First-principles data

## ZrTa5Au2 (P-4m2)
EAM (force field) results
bulk modulus: 170 GPa

## CsKNO8I (I-4m2)
r²SCAN results
remark: doubtful: the average over energy may be far from the value at the Fermi level itself, and can even change the other way
density of states within about 0.4 eV of the Fermi level: 0.639 states/eV per atom

## Al2PAs (R3m), (11-20) surface, 9.9 Å film
GGA-PBEsol results
electron affinity: 4.67 eV

## YGe2NbO8 (I-4), neutral niobium interstitial, supercell of 24 atoms
vdW-DF-cx results
remark: doubtful: the moment doesn't fit the electron count, so bands are partly filled on this k-mesh
computed widest gap near the Fermi level: 1.708 eV
computed gap between filled and empty levels: 0.000 eV

## ScSbSTe2 (R3m)
PBE+D3(BJ) results
volume: 26.5 Å³ per atom

## Ti3TaSi8 (Cm), neutral carbon interstitial, 24-atom host supercell, chemical potentials taken from the elemental phases
PET-OMat-S (machine-learned potential) results
formation energy: 2.27 eV

## zirconium(III) chloride (P63/mcm), neutral oxygen interstitial, 24-atom host supercell, Zr-rich regime
PBE+D3(BJ) results
formation energy: -2.87 eV

## perovskite barium zirconium trisulfide (100), 14.2 Å thick layer
vdW-DF-cx results
ionization potential: 6.03 eV

## TaW2, (10-10) film, about 8 Å thick ({211} on the underlying cubic axes), with Re for the outermost W
GGA-PBE results
work function: 4.66 eV

## Bi3AsSe6 (Cm)
MACE-MPA-0+D3(BJ) (machine-learned potential) results
volume: 27.0 Å³ per atom

## IrCuAl2 (10-10) (P63mc), 3.6 Å thick layer
revPBE results
remark: doubtful: it includes the strain energy of another functional's geometry
surface energy: 2.12 J/m²

## low cristobalite (silicon(IV) oxide), boron-on-silicon substitution, 12.5% B-doped
GGA-PBEsol results
lattice constant a: 4.956 Å
lattice constant c: 6.826 Å
mean distance from the doped site to its 4 nearest neighbours: 1.455 Å
change in volume per atom: -6.423 %

## MoS2, neutral S vacancy in a sheet, 36-atom cell
GGA-PBE results
electron affinity: 4.77 eV

## HfZr3O8 (Immm)
GGA-PBE results
lattice constant a: 6.515 Å
lattice constant b: 6.920 Å
lattice constant c: 6.928 Å
density: 6.169 g/cm³
mean distance to the nearest neighbour: 2.109 Å
shortest distance between two atoms: 2.104 Å

## MgGeAs2 (I-42d)
GGA-PBEsol results
elastic constant C44: 36.30 GPa
Poisson's ratio (Hill average): 0.310
longitudinal speed of sound in a polycrystal: 4.663 km/s
transverse speed of sound in a polycrystal: 2.446 km/s
elastic Debye temperature: 279.9 K

## HfTiSe2Te2 (Pm)
r2SCAN+D3(BJ) results
lattice constant a: 6.444 Å
lattice constant b: 3.755 Å
lattice constant c: 6.503 Å
density: 6.748 g/cm³
mean distance to the nearest neighbour: 2.653 Å
β of the conventional cell: 90.04 °

## WMoS2Te2 (P3m1)
HSEsol results
computed widest gap near the Fermi level: 0.836 eV
computed gap between filled and empty levels: 0.836 eV

## Te2GeO6 (010) (P21/c), 10.3 Å thick layer
HSE06@PBE results
computed smallest direct gap: 3.971 eV

## Pb2SnSe3 (P2/m), neutral Se vacancy (site 4 of 4), 24-atom cell
GGA-PBEsol results
mean outward shift of the defect site's first shell of neighbours: -0.071 Å
largest shift of a host atom: 0.116 Å

## SnSi4C5 (R3m)
GGA-PBEsol results
volume: 11.4 Å³ per atom

## TiIrSi2 (Pmc21), neutral silicon vacancy (next to 4 Ir, 2 Si and 3 Ti), supercell of 32 atoms
GGA-PBEsol results
density of states within about 0.4 eV of the Fermi level: 0.597 states/eV per atom

## alpha-germanium(II) selenide (Pnma)
rev-vdW-DF2 results
volume: 23.6 Å³ per atom
measured: volume = 22.91 Å³/atom (diffraction)

## B1 calcium monoselenide
SevenNet-0 (machine-learned potential) results
formation energy: -2.03 eV per atom
measured: formation enthalpy = -88 kcal/mol (298 K)

## HfSiN2O (P21), Bi substituting for Si, 1 in 6
GGA-PBE results
net spin moment of the cell: 1 μB
largest spin moment on one atom: 0.225 μB